Computed values

trigonal ordered Sc0.5Ga0.5N (#156) by SCAN => V/N 12.9 Å3/atom
rhombohedral SnPbSe2 (#166), -1.2% equibiaxial strain in (10-10) by GGA-PBEsol => lowest ω_opt(Γ) (< 0 if imaginary) 44.57 cm^-1
WMoS2Se2 (P-6m2), -4.5% biaxial strain in the (0001) plane, other dimensions held by PBE+D3(BJ) => average distance from each atom to its closest neighbor 2.441 Å, min. Se–1NN distance 2.492 Å, maximum first-shell bond length around selenium 2.492 Å
hexagonal WC (P-6m2) by GGA-PBE => lowest ω_opt(Γ) (< 0 if imaginary) 565.1 cm^-1
Hf2ZrTiO8 (Pmm2), at 1.5 GPa by r2SCAN meta-GGA => V/N 10.7 Å3/atom
IrNi5Cu2Al8 (Cmmm), -1% biaxial strain in the (001) plane by GGA-PBEsol => lattice parameter a 5.769 Å, b-axis lattice constant 8.131 Å, cell parameter along the c axis 8.257 Å, ρ 7.105 g/cc, average distance from each atom to its closest neighbor 2.483 Å, min. Cu–1NN distance 2.492 Å
GaBNP (P3m1) by rev-vdW-DF2 => ΔEf 0.26 eV/atom
hexagonal LiPbSi (#194) by AM05 (remark: doubtful) => D(E) averaged from about 0.2 eV below to about 0.2 eV above EF 0.377 states/eV per atom
trigonal K2As2SnS6 (#147), -1.5% axial strain in the [11-20] direction by r2SCAN meta-GGA => calculated E_gap 1.64 eV; vs experimental value: unstrained K2As2SnS6 (P-3): band gap = 1.89 eV (powder, diffuse reflectance)
cubic ordered Si0.625Ge0.375 (#215), +1.2% equibiaxial strain in (111) by GGA-PBE => lattice parameter a 5.602 Å, ρ 3.384 g/cc, average distance from each atom to its closest neighbor 2.405 Å, min. Ge–1NN distance 2.422 Å, maximum first-shell bond length around germanium 2.440 Å, εzz (z normal to the (111) plane) -0.432 %
monoclinic CSi2O6 (#5) by HSE06 hybrid DFT => calculated E_gap 8.25 eV
orthorhombic IrPtSi2 (#31) by r2SCAN meta-GGA => D(E) averaged from about 0.2 eV below to about 0.2 eV above EF 0.122 states/eV per atom
AlGaBi2 (P3m1) by GGA-PBE => V/N 33.4 Å3/atom
orthorhombic MoPtNi (#44), +2% uniaxial deformation along [001], cell otherwise fixed by GGA-PBEsol => average distance from each atom to its closest neighbor 2.642 Å, min. Pt–1NN distance 2.651 Å, maximum first-shell bond length around platinum 2.713 Å
orthorhombic V2NbMoO8 (#65), -1% equibiaxial strain in (100) by PET-OMat-S (machine-learned potential) (remark: doubtful: it relaxed to a cell whose proportions differ from the given one's by over 8%) => V/N 11.3 Å3/atom
trigonal ordered GaP0.5As0.5 (#156) by r2SCAN meta-GGA => electron effective mass 0.17 m₀
hcp Hf by TPSS => D(E) averaged from about 0.2 eV below to about 0.2 eV above EF 0.777 states/eV per atom
tetragonal CdNb2Se6 (#136) by GGA-PBE => ρ 5.458 g/cc, average distance from each atom to its closest neighbor 2.547 Å, lattice parameter a 6.443 Å, cell parameter along the c axis 11.32 Å, average distance from the Cd site to its 6 nearest neighbors 2.853 Å
orthorhombic Al3P2As (#44), +2.4% equibiaxial strain in (001) by DFT-LDA => V/N 21.3 Å3/atom
rhombohedral Si5C3 (#160), at p = 2 GPa by GFN1-xTB (tight binding) (remark: doubtful: it relaxed to a cell whose proportions differ from the given one's by over 8%) => D(E) averaged from about 0.2 eV below to about 0.2 eV above EF 0.307 states/eV per atom
trigonal Ge2As2Te5 (#164) by rev-vdW-DF2 => V/N 27.6 Å3/atom
tetragonal Nb4VN5 (#87) by r2SCAN meta-GGA => magnetic moment per atom 0.14 μB/atom
Cd2SSe (P4/mmm), +1% biaxial strain in the (001) plane by GGA-PBEsol => V/N 21.4 Å3/atom
cubic NaMoS3 (#221) by PET-MAD-S 1.6 (machine-learned potential) => GH 20.47 GPa, E_VRH 57.20 GPa, elastic tensor component C11 180.4 GPa, elastic tensor component C12 49.25 GPa, elastic tensor component C44 6.81 GPa, Poisson's ratio (Hill) 0.398
GeSe, 2D form, isotropic in-plane strain of +3% by r2SCAN meta-GGA => conduction band minimum below the vacuum level 3.60 eV
fcc Ti by SCAN => bulk modulus B 124 GPa; vs experimental value: Ti (α, P63/mmc): bulk modulus = 108.4 GPa
monoclinic Ir3AgCu4Al8 (#8) by PET-OMAD-S (machine-learned potential) => lowest ω_opt(Γ) (< 0 if imaginary) 41.60 cm^-1
SnSSe (P2/m), +3% uniaxial strain along [001] by B3PW91 => calculated smallest direct gap 1.908 eV
tetragonal ordered GaP0.2Sb0.8 (#123), at p = 4.5 GPa by r2SCAN meta-GGA => V/N 20.2 Å3/atom
CrFeNi2 (P4mm) by GGA-PBE => magnetic moment per atom 0.69 μB/atom
GaS, 2D form, with the lattice vectors of GaSe by HSE06@PBE => calculated E_gap 2.06 eV
triclinic AgPbF6 (#2) by DFT-LDA (remark: doubtful: it relaxed to a cell whose proportions differ from the given one's by over 8%) => ΔEf -1.73 eV/atom